Calculated properties

| Formula | Symmetry | Case | experimental value | Method | Remark | Result |
|---|---|---|---|---|---|---|
| ordered Cd0.5Zn0.5S0.25Se0.75 | R3m, #160 | - | - | PBEsol | - | calculated band gap 0.54 eV |
| IrNi3Ge2Si2 | Pm, #6 | ε_[001] = -1.2%, uniaxial | - | PBEsol | - | volume 13.1 Å³/atom |
| NbIrSi | Pnma, #62 | - | - | optB88-vdW | - | density of states within about 0.4 eV of the Fermi level 0.399 states/eV per atom |
| Co5Ni3Cu2 | Amm2, #38 | - | - | HSE06 | doubtful: it includes the strain energy of another functional's geometry | energy of formation 0.02 eV/atom |
| Cu2MnSbS4 | Fmm2, #42 | collinear up-up-down state | - | PBEsol | - | calculated band gap 0.00 eV |
| La2NiSe4 | Fmmm, #69 | - | - | HSE06 | - | density 6.243 g/cm³; mean distance to the nearest neighbour 2.634 Å; lattice constant a 6.699 Å; lattice constant b 6.707 Å; lattice constant c 15.45 Å; mean distance from the Se site to its 2 nearest neighbours 2.601 Å |
| PdIn8 | I4/mmm, #139 | - | - | SevenNet-l3i5 (machine-learned potential) | doubtful: it relaxed to a cell whose proportions differ from the given one's by over 8% | elastic constant C11 29.18 GPa; elastic constant C12 26.85 GPa; elastic constant C13 27.81 GPa; elastic constant C33 50.99 GPa; elastic constant C44 -0.88 GPa |
| Ba3Sc2Bi4 | C2/m | +0.75% biaxial strain in the (100) plane | - | WC | - | calculated band gap 0.39 eV |
| C14H20CuF12N2O2 | P2/c, #13 | under 1.5 GPa | - | rVV10 | - | lowest optical phonon at the zone centre (negative if imaginary) 34.92 cm⁻¹ |
| Cu4Fe3Ni | P-4m2 | - | - | PBEsol | - | calculated band gap 0.00 eV |
| C4H8I4Sn | P-421c | - | volume 19.25 Å³/atom (298 K, diffraction) | r²SCAN+D3(BJ) | - | volume 18.7 Å³/atom |
| Ni3B2 | P4/mbm, #127 | under 6 GPa | - | PBEsol | - | volume 8.1 Å³/atom |
| Sr3Ga2O6 | R-3c, #167 | - | - | optB88-vdW | - | calculated band gap 2.61 eV |
| Cd5OTe4 | I-4m2, #119 | - | - | mTASK | - | mean electron mass 0.12 m_e |
| La3NbO7 | Pnma | +2.4% biaxial strain in the (100) plane, other dimensions held | - | optPBE-vdW | - | hole mass (harmonic mean over directions) 3.388 m_e |
| YTiMoIr2 | I-4m2, #119 | - | - | PBEsol | - | bulk modulus 181 GPa |
| NiCuIn2 | P-6m2, #187 | - | - | PET-OMat-S (machine-learned potential) | - | bulk modulus 79 GPa |
| WMo3TiC5 | Amm2, #38 | - | - | r2SCAN | - | volume 10.5 Å³/atom |
| LiCd2GaTe4 | I-4, #82 | - | - | LDA | - | volume 30.6 Å³/atom |
| Hf2CN | C2/m, #12 | under 3 GPa | - | PET-OMat-S (machine-learned potential) | - | volume 12.0 Å³/atom |
| Y3IrAl3SnGe | P-6, #174 | ε_[11-20] = -0.75%, uniaxial | - | HSE06 | - | density of states within about 0.2 eV of the Fermi level 0.203 states/eV per atom; energy relative to the unstrained cell 0.470 meV/atom; uniaxial stress, positive in tension -1.022 GPa |
| BaFeCoO6 | P312 | at 1.5 GPa | - | PBEsol+SOC | - | net moment 0.54 μB/atom |
| TiV2NbO8 | P2/m, #10 | - | - | LAK | - | density of states within about 0.4 eV of the Fermi level 0.282 states/eV per atom; spin polarisation near the Fermi level 97.37 %; largest spin moment on one atom 1.405 μB |
| Ti2HfMoC4 | C2/m, #12 | (001)-plane biaxial strain: +1.5%, cell clamped out of plane | - | PBEsol | - | calculated band gap 0.00 eV |
| MgHgZnTe3 | Imm2, #44 | under +1.8% shear between [010] and [001] | - | vdW-DF-C09 | - | mean electron mass 0.07 m_e |
| AlYCu2 | Fm-3m, #225 | - | - | PET-OMAD-S (machine-learned potential) | - | longitudinal speed of sound in a polycrystal 4.429 km/s; transverse speed of sound in a polycrystal 1.798 km/s; elastic Debye temperature 239.5 K |
| Sc4CSeS2 | P-1, #2 | ε_biax = +1.2% in the (001) plane | - | HSE06 | - | density of states within about 0.4 eV of the Fermi level 0.258 states/eV per atom; energy relative to the unstrained cell 3.370 meV/atom; mean in-plane stress, positive in tension 2.595 GPa |
| Co8Fe4AlSi3 | Pm-3m, #221 | ε_biax = +1.5% in the (001) plane | - | PBEsol | - | density of states within about 0.4 eV of the Fermi level 1.002 states/eV per atom; spin polarisation near the Fermi level -63.16 %; largest spin moment on one atom 2.733 μB; energy relative to the unstrained cell 3.861 meV/atom; mean in-plane stress, positive in tension 4.051 GPa |
| MoMnPt4Al2 | P4mm | - | - | HSE06 | doubtful: it includes the strain energy of another functional's geometry | energy of formation -0.72 eV/atom |
| Hf2CrSi2 | C2/m, #12 | - | - | SOGGA | doubtful: it includes the strain energy of another functional's geometry | energy of formation -0.74 eV/atom |
| Sr2MnF6 | Cmce, #64 | cell parameters taken from Sr2CuF6 | - | PBEsol+DMFT | - | largest lasting moment of a d shell in the paramagnet 4.917 μB; largest instantaneous moment of a d shell 4.925 μB |
| MgZnBiSbN4 | Pc | - | - | r2SCAN | - | volume 14.8 Å³/atom |